First-principles data

crystal	space group	system	functional	computed lowest direct bandgap [eV]	observed
β-tritin tetranitride	P63/m, #176	(0001) facet, 6.9 Å thick	DFT (PBEsol)	0.229	bulk Sn3N4 (γ, spinel, Fd-3m): band gap 1.55 eV
cadmium germanium diphosphide chalcopyrite	-	(110) facet, 4.0 Å thick	HSE06@PBE	1.936	bulk CdGeP2 (I-42d): band gap 1.8 eV (0 K)
ZrPbS3	Pnma, #62	-	DFT-LDA	0.939	-
PbBr2	P3m1	sheet, 1 layer	HSE06@PBE	4.025	bulk PbBr2 (Pnma): band gap 4.1 eV (8 K, two-photon excitation spectroscopy)